Eu₅Pd₂ [C2/c], (001) surface plane, 7.6 Å thick; GGA-PBEsol; work function: 2.90 eV
CsCl-type RhIn [Pm3̄m]; r²SCAN-L; density of states within about 0.4 eV of the Fermi level: 0.494 states/eV per atom
TaC [I4/mmm], ε_biaxial = -1.6%, strain plane (001); GGA-PBEsol; lattice constant a: 3.092 Å; lattice constant c: 4.466 Å
LuSbI₆ [C2], 2D form, 2-layer stack; LDA; electron affinity: 3.81 eV
ScAuSn [P6₃mc], (101̄0) surface plane, 11.8 Å thick; r²SCAN+D3(BJ)-ATM; surface energy: 1.60 J/m²
Hf₅Rh₄Cu [P4/mmm], neutral antisite copper on the rhodium sublattice (Cu_Rh) (next to 1 Cu, 8 Hf and 5 Rh), pure-element reservoirs, 40-atom supercell; PET-OMat-S (machine-learned potential); formation energy: 1.46 eV
RhNbO₄ [I4₁md], (100) surface plane, 10.1 Å thick; HSE; ionization potential: 6.81 eV
Au2Sn3 [R-3c]; AM05; density of states within about 0.2 eV of the Fermi level: 0.442 states/eV per atom
ScZrRuIr [F4̄3m], tungsten substituting for scandium (W_Sc), sublattice concentration 1/8; r²SCAN+SOC; substitution energy: 3.36 eV
monoclinic AlNbO₄, tin substituting for niobium (Sn_Nb), 25% Sn substitution; r²SCAN; net spin moment of the cell: 1 μB; largest spin moment on one atom: 0.679 μB
L10 MnAl, bismuth substituting for manganese (Bi_Mn), sublattice concentration 1/16; PBEsol+DMFT; largest lasting moment of a d shell in the paramagnet: 2.923 μB; largest instantaneous moment of a d shell: 3.221 μB
ZrV₂ [P6₃/mmc], (101̄0) surface plane, 4.5 Å thick; vdW-DF2 (remark: doubtful: it includes the strain energy of another functional's geometry); surface energy: 1.86 J/m²
MnFeS₃ [P2₁/m], (110) surface plane, 11.2 Å thick; r²SCAN (remark: doubtful); work function: 4.33 eV
Hf₂Ir₅Pt [Pbam], neutral hydrogen at an interstitial site (Hᵢ), 32 atoms per supercell; r²SCAN+SOC; density of states within about 0.4 eV of the Fermi level: 0.510 states/eV per atom
ilmenite MgTiO₃, arsenic substituting for titanium (As_Ti), sublattice concentration 1/8; MVS; net spin moment of the cell: 1.001 μB; largest spin moment on one atom: 0.282 μB
ordered Ba₀.₈Sr₀.₂Zn [P4/mmm], (110) surface plane, 8.4 Å thick; HSE; calculated band gap: 0.00 eV
Ca4N2ClI [R-3m], (11-20) surface, 5.5 Å film; SOGGA; electron affinity: 2.37 eV
In₈N₃As₅ [I4̄m2], tellurium substituting for arsenic (Te_As) (site 2 of 2), sublattice concentration 1/10; r²SCAN; density of states within about 0.4 eV of the Fermi level: 0.093 states/eV per atom
TiV2MoN4 [P3m1], neutral Mo vacancy, 32-atom cell; r²SCAN; density of states within about 0.4 eV of the Fermi level: 0.471 states/eV per atom
Hf₄GaSnN₂ [P6̄m2], niobium substituting for hafnium (Nb_Hf) (site 2 of 2), sublattice concentration 1/16; GGA-PBEsol; density of states within about 0.4 eV of the Fermi level: 0.369 states/eV per atom
CaCuBi [Pnma], (010) surface, 11.5 Å film; GGA-PBEsol; electron affinity: 3.40 eV
Ti2Pd2Au2InAl [P-4m2], neutral In-on-Al antisite, 32-atom cell; GGA-PBEsol; density of states within about 0.4 eV of the Fermi level: 0.591 states/eV per atom
inverse spinel NiGa₂O₄ [Imma], fluorine substituting for oxygen (F_O) (next to 3 Ga and 1 Ni), sublattice concentration 1/16; HISS (remark: not the ground state; doubtful: the moment doesn't fit the electron count, so bands are partly filled on this k-mesh); calculated widest gap near the Fermi level: 3.638 eV; calculated gap between filled and empty levels: 0.000 eV; net spin moment of the cell: 7.75 μB; largest spin moment on one atom: 1.753 μB [lab value: NiGa2O4 (alloy, Fd-3m): band gap = 3.8 eV (film, spectroscopic ellipsometry)]
Ti₁₂Al₆C₅N [P3̄1m]; rMS-RPBEl; formation energy: -0.82 eV per atom
Co₃In₂O₈ [C2/m], (110) surface plane, 14.8 Å thick; r²SCAN; density of states within about 0.2 eV of the Fermi level: 0.305 states/eV per atom; spin polarisation near the Fermi level: -92.79 %; largest spin moment on one atom: 1.881 μB
Mn₃Pd₇ [C2/m], (100) surface plane, 13.6 Å thick; MACE-MPA-0 (machine-learned potential) (remark: not the ground state); surface energy: 1.48 J/m²
ordered Ba₀.₅Sr₀.₅AgSbSe₃ [Pm]; HSE; calculated band gap: 1.20 eV
VCo₆Ge [P4/mmm], indium substituting for germanium (In_Ge), sublattice concentration 1/4; PET-OMat-S (machine-learned potential); substitution energy: 1.37 eV
La₂Pt₄AlSi₃ [C222], neutral interstitial silicon (Siᵢ), pure-element reservoirs, 30-atom supercell; HSE (remark: doubtful: it includes the strain energy of another functional's geometry); formation energy: 1.42 eV
Sc2IrInO8 [Cmmm], neutral O vacancy (next to 1 In, 1 Ir and 1 Sc), 24-atom cell, from the pure elements; HSE (remark: doubtful: it includes the strain energy of another functional's geometry); formation energy: 1.17 eV
ordered Y₂Si₀.₅Ge₀.₅S [I4̄m2]; WC; density of states within about 0.4 eV of the Fermi level: 0.268 states/eV per atom
CuBiSF₂ [Cmcm], (110) surface plane, 7.3 Å thick; HSE; calculated band gap: 3.56 eV